Calculated properties

SevenNet-0 (machine-learned potential) gives CuSc2Mg2 (I4/mmm, #139) an arithmetic mean of the Voigt and Reuss shear moduli of 15.74 GPa, an E_Hill of 43.64 GPa, a stiffness matrix element C11 of 84.71 GPa, a stiffness matrix element C12 of 46.68 GPa, a stiffness matrix element C13 of 58.76 GPa and a stiffness matrix element C33 of 76.82 GPa.
HSE06 gives SiGe13 (I-4m2, #119) (remark: doubtful: it includes the strain energy of another functional's geometry) an E_form of 0.01 eV/atom.
r2SCAN predicts that Au5Sr (P6/mmm, #191) has a lowest zone-center optical phonon frequency (negative if imaginary) of 42.31 cm-1, a phonon contribution to the basal-plane electrical resistivity at 300 K of 23.63 μΩ-cm, a phonon contribution to the c-axis resistivity at 300 K of 8.256 μΩ-cm, a total EPC strength λ of 0.490 and an electronic mean free path ℓ at 300 K of 9.023 nm.
r2SCAN gives Pd2TaTiSi2 (Amm2, #38) (on the lattice of TiTaNi2Si2) a theoretical E_gap of 0.00 eV.
LDA predicts that Pb7Si (R3m, #160) has an incompressibility of 38 GPa.
PBEsol predicts that LaPt2Sn2 (I4/mmm) has a volume of 22.3 Å^3/atom.
PBEsol predicts that Sr4Mn4Sn3Ge (I4mm) (remark: not the ground state) has an incompressibility of 41 GPa.
PET-OMAD-S (machine-learned potential) gives B2Al2PSb2As (C2) (remark: without LO-TO splitting) a highest-frequency Γ mode without LO–TO splitting of 599 cm-1.
HSE06 predicts that BaS3 (barium trisulfide) (Aea2, #41) has a volume of 28.9 Å^3/atom. As measured, BaS3 (P21212) has a volume of 24.16 Å³/atom (diffraction).
r2SCAN predicts that Ga5BAs6 (Pmm2, #25) (remark: without LO-TO splitting) has a highest-frequency Γ mode without LO–TO splitting of 581 cm-1.
r²SCAN+rVV10+SOC gives C3BrN (P2_1/m, #11) (at 2 GPa) a theoretical min. direct gap of 3.464 eV.
MS2 gives In2CaTe4 (I4/m, #87) (remark: doubtful: it includes the strain energy of another functional's geometry) an E_form of -0.64 eV/atom.